First-principles data

Q: What does CAM-B3LYP give for tetragonal KIn₃P₂Te₂ (P-4m2)?
A: The theoretical band gap is 3.68 eV.

Q: What does PBEsol give for rhombohedral Mg₄Zn₃O₇ (R3m) ((11-20) in-plane biaxial strain of -4.5%)?
A: The volume is 9.0 Å³ per atom.

Task: estimate the r2SCAN result for orthorhombic MgHg₂Zn₂S₅ (C222₁).
Answer: hole mass (harmonic mean over directions) 0.417 m_e

Task: estimate the HSE06 result for triclinic MgY₂Zn₂Cd₂ (P-1) (P-1 site ordering, fraction of unlike pairs = 29%).
Answer: density of states within about 0.4 eV of the Fermi level 0.482 states/eV per atom

Task: estimate the rev-vdW-DF2 result for tetragonal Ni₂Cu₂Al₃ (I4mm) ((001) in-plane biaxial strain of -2.4%).
Answer: theoretical band gap 0.00 eV

Task: estimate the HSE06 result for tetragonal UGeSe (I4/mmm).
Answer: magnetic moment 0.71 μB per atom

Task: estimate the PET-OMat-S (machine-learned potential) result for tetragonal Cs₂CrClBr₅ (I4mm).
Answer: bulk modulus 8 GPa

Q: What does optB88-vdW give for orthorhombic Nb₆MoRh (Pmmm) (remark: doubtful: the k-mesh, or the interpolation on it, may be too coarse)?
A: The density of states within about 0.2 eV of the Fermi level is 0.656 states/eV per atom.

Task: estimate the PET-OMat-S (machine-learned potential) result for Zn2La (Fd-3m).
Answer: formation energy -0.33 eV per atom
When Zn2La (Imma) is measured, the formation enthalpy is -101.1 kJ/mol (powder, 298 K, solution calorimetry in liquid tin).

Task: estimate the HSE06 result for rhombohedral CsScS₂ (R-3m).
Answer: theoretical smallest direct gap 3.459 eV and hole mass (harmonic mean over directions) 0.514 m_e

Q: What does optB86b-vdW give for cubic NiCu (Pm-3m)?
A: The volume is 11.1 Å³ per atom.

Q: What does LAK give for tetragonal Y₂BiO₂ (I4/mmm) (pressure: 7.5 GPa)?
A: The theoretical band gap is 0.00 eV.
Experimentally, Y2BiO2 (I4/mmm) at ambient pressure has a band gap of 0 eV (a metal, no gap).

Q: What does HSE06 give for orthorhombic Bi₂SbS₄ (Imma)?
A: The volume is 26.3 Å³ per atom.

Q: What does HSE06 give for Y2Ni4AlGe3 (P-4m2) (-3% uniaxial strain along [100])?
A: The density of states within about 0.2 eV of the Fermi level is 0.444 states/eV per atom, the energy relative to the unstrained cell is 3.572 meV/atom and the uniaxial stress, positive in tension is -3.105 GPa.

Q: What does PBEsol give for NaBaCdP (P4/nmm)?
A: The formation energy is -0.36 eV per atom.

Q: What does PBEsol give for tetragonal Lu₃Co₂Zn (P4/mmm)?
A: The lowest optical phonon at the zone centre (negative if imaginary) is 57.56 cm⁻¹.